DFT results

cubic LiHfRhSi (F-43m) / vdW-DF3-opt1 / theoretical minimum direct band gap: 2.091 eV
EuGe2-type barium disilicide, at 2 GPa / HSE06 / D(E) averaged from about 0.2 eV below to about 0.2 eV above E_F: 0.195 states/eV per atom
cubic Co4Ti3Al (Im-3m) / GGA-PBEsol / magnetic moment: 0.25 Bohr magnetons per atom
tetragonal Au2ZnSiTe4 (I-4) / HSE06 / average volume per atom: 29.2 Å³/atom
monoclinic ScYSe3 (P2_1/m) / HSE06 / theoretical minimum direct band gap: 1.931 eV
tetragonal sodium tellurate (Na2TeO4) (I-42m) / r²SCAN / average volume per atom: 18.9 Å³/atom [lab value: Na2TeO4 (Pbcn): volume 13.22 Å³/atom (diffraction)]
cubic W6IrAl (Pm-3) / HSE06 / D(E) averaged from about 0.2 eV below to about 0.2 eV above E_F: 0.736 states/eV per atom
tetragonal La3AlO (P4/mmm) / r²SCAN / theoretical bandgap: 0.00 eV